Computed values

MACE-MPA-0 (machine-learned potential) predicts that Ta3WO8 (#12) (remark: doubtful: it relaxed to a cell whose proportions differ from the given one's by over 8%) has an average volume per atom of 12.2 A^3/atom.
MACE-MPA-0 (machine-learned potential) predicts that a neutral oxygen vacancy defect (v_O) in rhombohedral potassium niobium oxide (35-atom simulation cell, with respect to the elemental phases) has a formation energy of 4.19 eV.
SevenNet-0 (machine-learned potential) predicts that CoNiGeSi (#25) has an average volume per atom of 12.3 A^3/atom.
vdW-DF2 gives the (110) surface of Cs2SiF6 (Fm-3m) (12.5 Å film) a theoretical direct band gap of 6.630 eV.
GGA-PBEsol gives Ge4BiSb3Se10 (#6) an average volume per atom of 25.8 A^3/atom.
GGA-PBEsol predicts that the (10-10) surface of PdNi (R-3m) (5.4 Å film) has a surface energy γ of 2.07 J m-2.
GGA-PBEsol predicts that a (0001)-cut slab of Ba3GaN3 (approximately 8 Å thick, indexed in the ordered unit cell, with In on the outermost Ga sites) has a mean nearest-neighbor separation of 2.323 Å, a thickness between the outermost atoms of 6.027 Å and a nearest-neighbour distance from a substitution site to the rest of the slab of 2.115 Å.
vdW-DF2 predicts that the (010) surface of SnGeO4 (Cmmm) (6.6 Å film) has an E_vac − E_VBM of 7.86 eV.
MACE-MPA-0 (machine-learned potential) gives substitutional iron on the nickel site (Fe_Ni) (site 3 of 3) in PdNi3Si4 (#6) (substituted fraction x = 1/12) a ΔE_sub of 0.26 eV.
GGA-PBEsol predicts that P substituting for C in Ca2Si3C (R32) (1 in 4) (remark: doubtful: it includes the strain energy of another functional's geometry) has a ΔE_sub of -1.88 eV.
PW91 gives TiSiC2 (11-20) (#156) (slab thickness = 6.5 Å) an E_vac − E_VBM of 4.29 eV.
GGA-PBEsol gives substitutional bismuth on the selenium site (Bi_Se) (site 4 of 6) in Cd3HgZnSe5 (#1) (substituted fraction x = 1/20) (remark: doubtful) a total magnetic moment per cell of 0.308 μB and a largest atomic spin magnetic moment of 0.037 μB.
PW91 gives MnFePdNi (110) (#99) (slab thickness = 3.8 Å) (remark: doubtful: it includes the strain energy of another functional's geometry) a surface energy γ of 1.88 J m-2.
In experiments on GaAl2N3 (alloy, P63mc), the band gap is 4.87 eV (film, optical transmittance and reflectance). DFT-LDA gives neutral hydrogen in an interstitial position (H_i) in GaAl2N3 (#3) (24-atom supercell) a theoretical widest DOS gap near the Fermi level EF of 3.046 eV and a theoretical energy gap between occupied and unoccupied states of 0.000 eV.
revPBE+D3(BJ) gives substitutional silicon on the boron site (Si_B) in a sheet of BN (boron nitride) (25% Si doping) (remark: doubtful) an E_vac − E_VBM of 4.50 eV.
MS2 gives a (001)-cut slab of LiF (lithium fluoride) (around 10 angstroms thick, outermost lithium swapped out for silver) an E_vac − E_VBM of 4.73 eV.
SevenNet-0+D3(BJ) (machine-learned potential) gives Sc3In2AlN6 (100) (#12) (slab thickness = 13.5 Å) a surface energy γ of 1.02 J m-2.
PBE+rVV10L predicts that substitutional sulfur on the selenium site (S_Se) in β-indium(II) selenide (substituted fraction x = 1/16) (remark: doubtful: it includes the strain energy of another functional's geometry) has a ΔE_sub of -0.12 eV.
GGA-PBEsol predicts that InGaAlAs3 (#6) has an a-axis lattice constant of 7.114 Å, a b-axis length of 4.109 Å and a unit-cell parameter c of 10.05 Å.
DFT-LDA predicts that the (110) surface of sellaite (magnesium difluoride) (slab thickness = 9.8 Å) has an E_vac − E_VBM of 8.97 eV.
DFT-LDA gives rock-salt indium(III) nitride (110) (#225) (slab thickness = 8.3 Å) a density of electronic states g(E) within roughly 0.2 eV on either side of the Fermi level of 0.279 states/eV per atom.
LDA+U predicts that a 2D slab of theophrastite (H2NiO2) (3-layer slab) has a largest atomic spin magnetic moment of 1.690 μB.
rigid-ion Morse (force field) predicts that ZrSiGeO6 (#3) has a maximum phonon frequency at Γ (simulation cell) of 1073 1/cm.
As measured, bulk Ga (Cmce) has a band gap of 0 eV (a metal, no gap). r²SCAN+D3(BJ) predicts that alpha-elemental gallium (010) (slab thickness = 15.5 Å) has a theoretical bandgap of 0.00 eV.
WC predicts that KO3Br (11-20) (#160) (slab thickness = 8.9 Å) has a CBM depth below vacuum of 2.44 eV.
MACE-MPA-0 (machine-learned potential) predicts that a neutral Al vacancy (next to 8 Al, 2 Nb and 2 Ta) in TaNbAl6 (P4/mmm) (32-atom cell, from the pure elements) has a formation energy of 2.16 eV.
GGA-PBE predicts that Ge5Si (010) (#44) (H-passivated thin film, t = 18.2 Å) has an E_vac − E_VBM of 4.37 eV.
PET-MAD-S 1.6 (machine-learned potential) gives TiZrNbN3 (#42) an average volume per atom of 10.9 A^3/atom.
GGA-PBE gives Na2In3SnPb2 (#47) a density of electronic states g(E) within roughly 0.4 eV on either side of the Fermi level of 0.503 states/eV per atom and an energy of mixing ΔE_mix (reference states: Na2In3Pb3 and Na2In3Sn3, both in space group Pmmm) of 2.006 meV atom⁻¹.
PBE+D3(BJ) gives a 2D slab of Ga2SeS (#164) (2-layer slab) a mean nearest-neighbor separation of 2.419 Å, a thickness between the outermost atoms of 12.56 Å and a mean layer spacing of 7.729 Å.
r²SCAN gives substitutional bismuth on the hafnium site (Bi_Hf) in Ti3HfCN3 (#160) (substituted fraction x = 1/4) (remark: doubtful) a ΔE_sub of 8.47 eV.
GGA-PBEsol predicts that MgSnSb2 (#160) has a density of electronic states g(E) within roughly 0.4 eV on either side of the Fermi level of 0.221 states/eV per atom.